Simulation summary

Calculations on Pb3ZnSn2S6 (#12) (cell parameters taken from Pb3CdSn2S6) with PBEsol yield a calculated smallest direct gap of 0.530 eV.

Calculations on Al3P2As (#119) (+1% (110) biaxial strain, out-of-plane dimension fixed) with HSE06@PBE yield a calculated smallest direct gap of 2.588 eV.

Calculations on Sc2MgO4 (#160) with DD-PBE0 yield a calculated smallest direct gap of 5.928 eV.

With HSE06, we obtain for ordered Sn0.5Ge0.5O2 (#119) a calculated smallest direct gap of 3.775 eV.

Calculations on GeO2 (#205) with LAK yield a calculated smallest direct gap of 2.059 eV. In the lab, GeO2 (rutile, P42/mnm) shows a band gap of 4.68 eV (10 K, optical absorption).

Calculations on ordered Sr0.5Ca0.5I2 (#65) with ωB97X yield a calculated smallest direct gap of 8.944 eV.

With DD-r2SCANH+SOC, we obtain for Ba3As2O8 (#166) a calculated smallest direct gap of 8.202 eV.

With DSH, we obtain for RbNa2CuO2 (#139) a calculated smallest direct gap of 5.797 eV.

Calculations on GaAl2N3 (P-3m1) with B3PW91 yield a calculated smallest direct gap of 5.836 eV. Experimentally, GaAl2N3 (alloy, P63mc) has a band gap of 4.87 eV (film, optical transmittance and reflectance).

With HSE12s, we obtain for ZrAuIn (#216) a calculated smallest direct gap of 0.794 eV.

With HSEsol, we obtain for wurtzite CdSe (ε_biax = -1% in the (10-10) plane) a calculated smallest direct gap of 1.488 eV, an energy relative to the unstrained cell of 1.327 meV/atom and a mean in-plane stress, positive in tension of -0.745 GPa. Experiment gives unstrained CdSe (P63mc) a band gap of 1.7 eV (bulk).

With HSE06, we obtain for Pb3SnS4 (C2/m) a calculated smallest direct gap of 0.600 eV.

With LDA, we obtain for ordered Cd0.25Zn0.75Se0.75Te0.25 (#160) a calculated smallest direct gap of 0.734 eV.

Calculations on SrSb2SnO6 (R3) (at 4 GPa) with mTASK yield a calculated smallest direct gap of 4.019 eV.

With HSE06, we obtain for MgBi4O8 (#2) a calculated smallest direct gap of 2.132 eV.

Calculations on rock-salt ZnO (Fm-3m) (+5.4% shear strain between [110] and [001]) with LDA (VWN) yield a calculated smallest direct gap of 2.019 eV. When unstrained ZnO (P63mc) is measured, the band gap is 3.35 eV (300 K).

Calculations on ordered Ga0.5Al0.5N (#166) (uniaxial strain ∥ [11-20]: +2.4%) with r2SCAN yield a calculated smallest direct gap of 3.205 eV.

With HSE06, we obtain for PbF3 (#225) a calculated smallest direct gap of 3.838 eV.

With MVS, we obtain for NbRhGe (F-43m) a calculated smallest direct gap of 1.252 eV.

Calculations on BaNiO3 (#186) (uniaxial strain ∥ [11-20]: +3%) with HISS yield a calculated smallest direct gap of 3.731 eV.

With TASK, we obtain for In2AlBP4 (Amm2) a calculated smallest direct gap of 0.946 eV.

With HISS+SOC, we obtain for AgZnInSe3 (#8) a calculated smallest direct gap of 1.307 eV.

With PBE0, we obtain for Ga5Al2P3Sb4 (#160) a calculated smallest direct gap of 0.767 eV.

With HSE06, we obtain for chalcopyrite ZnGeAs2 a calculated smallest direct gap of 0.972 eV. Measurements on it find a band gap of 1.15 eV (chalcopyrite, 300 K).